First-principles data

- Y2Zn17 [R-3m, #166], +2.4% biaxial strain parallel to (0001): BEEF-vdW density of states within about 0.4 eV of the Fermi energy 0.285 states/eV per atom, strain energy per atom 8.869 meV/atom, ⟨σ_∥⟩ (tension positive) 3.614 GPa
- Sr2CuInO3S [P4/nmm, #129]: hybrid DFT (HSE06) onset of the high-absorption region (α ≥ 10/μm) 4.119 eV, optical reflectance for 589 nm light 14.08 %, real refractive index (589 nm) 2.201, extinction coefficient at 589 nm 0.013, real refractive index (193 nm) 2.286, extinction coefficient at 193 nm 0.802
- Cd2HgSSe2 [P-3m1]: WC optical reflectance for 589 nm light 37.72 %, real refractive index (589 nm) 3.925, extinction coefficient at 589 nm 0.976, real refractive index (193 nm) 1.127, extinction coefficient at 193 nm 1.674
- GaAl5P4As2 [Cm, #8], -1% biaxial strain parallel to (001): HSE06@PBE computed bandgap 2.20 eV
- Sr2Ca2Ga3GeN4 [Pm, #6], cell parameters taken from Sr2Ca2Si3GeN4: hybrid DFT (HSE06) computed bandgap 0.00 eV
- AgCuBi2O2S2 [P-4m2, #115]: rev-vdW-DF2 extinction coefficient at 193 nm 2.309
- PbZn4SSe4 [I-4m2]: GW (G₀W₀@HSE06) computed min. direct gap 2.338 eV
- Sc3Y2Ga2N7 [R3m, #160], at p = 3 GPa: DFT (PBEsol) conduction-band effective mass 0.33 mₑ
- LiAs3O8 [C2/m, #12], -1.5% biaxial strain parallel to (001): CHGNet 0.3.0 (machine-learned potential) strain energy per atom 2.864 meV/atom, ⟨σ_∥⟩ (tension positive) -2.319 GPa
- MgZrRuRh [F-43m]: DFT (PBEsol) computed bandgap 0.00 eV
- LiLa2FeO6 [R-3, #148], under uniaxial strain of +1.5% in the [0001] direction: hybrid DFT (HSE06) (remark: not the ground state) conduction-band effective mass 1.60 mₑ
- Sc2Pd3Ag [P4mm]: DFT (LDA) (remark: doubtful: it includes the strain energy of another functional's geometry) formation energy -0.69 eV per atom
- Zr2Ge [P4/nmm, #129]: TM atomic volume 19.8 A^3/atom
- Fe2PtNiN [P4/mmm, #123], at p = 15 GPa: DFT (r2SCAN) atomic volume 10.6 A^3/atom
- Ru4IrNiAl6 [P4mm, #99]: HISS computed bandgap 0.00 eV
- In3AlAs2Sb2 [P-4m2, #115]: DFT (r2SCAN) atomic volume 30.0 A^3/atom
- Ga2Al3N4P [I-4m2]: DFT (r2SCAN) atomic volume 12.2 A^3/atom
- Mg3ZnSTe3 [R3m]: hybrid DFT (HSE06) bulk modulus B 44 GPa
- BeZrIrAl [P-43m]: DFT (r2SCAN) atomic volume 15.1 A^3/atom
- Ga7P2Bi4Sb [R3m, #160]: PET-OMAD-S (machine-learned potential) formation energy -0.02 eV per atom
- ordered ZnS0.6Se0.4 [R3m, #160], under uniaxial strain of -2.25% in the [0001] direction: DFT (PBEsol) hole effective mass m_h* harmonically averaged over directions 0.358 mₑ, strain energy per atom 3.880 meV/atom, uniaxial stress (+ tensile, − compressive) -2.470 GPa
- Ag [Im-3m]: EAM (force field) atomic volume 17.2 A^3/atom [measured: Ag (Fm-3m): volume 16.87 Å³/atom (diffraction)]
- Ag10Te4SeS [C2, #5], at p = 4.5 GPa: DFT (r2SCAN) density of states within about 0.4 eV of the Fermi energy 0.341 states/eV per atom
- SrPdPt2O6 [Cmmm, #65]: MACE-MPA-0 (machine-learned potential) (remark: without LO-TO splitting) highest phonon wavenumber at q = 0 (without LO–TO splitting) 577 cm-1
- ZrGe2Si3N8 [Pm, #6]: SCAN (remark: doubtful) hole effective mass m_h* harmonically averaged over directions 1.441 mₑ
- CuGaCl4 [I-4]: r²SCANh atomic volume 25.0 A^3/atom [measured: CuGaCl4 (P-42c): volume 24.90 Å³/atom (288 K, diffraction)]
- KUCuS3 [Cmcm, #63], under uniaxial strain of +1% in the [001] direction: DFT (r2SCAN) density of states within about 0.4 eV of the Fermi energy 0.315 states/eV per atom, spin polarisation of the electronic states near the Fermi level 99.98 %, largest local spin magnetic moment μ_spin 2.077 Bohr magnetons
- Zr8Zn4InGa3 [Immm, #71], -1.5% biaxial strain parallel to (010): DFT (r2SCAN) lattice constant a 6.008 Å, lattice parameter b 8.078 Å, c 12.31 Å, density 7.313 g/cc, average nearest-neighbor distance 2.921 Å, shortest Zr–neighbor distance in the first coordination shell 2.900 Å
- ordered InP0.2As0.8 [Imm2, #44]: DFT (PBEsol) atomic volume 27.7 A^3/atom
- InGa2AlP2N2 [P2], -1% uniaxial strain along [010]: PET-MAD-S 1.6 (machine-learned potential) atomic volume 16.3 A^3/atom
- RhCo2Ni [Pmm2, #25], -0.75% biaxial strain parallel to (001): DFT (r2SCAN) total magnetic moment per atom 1.33 μB/atom
- Sn4SSe2Te [P4/mmm], on the lattice of Ge4SSe2Te: DFT (LDA) (remark: doubtful) density of states within about 0.2 eV of the Fermi energy 0.089 states/eV per atom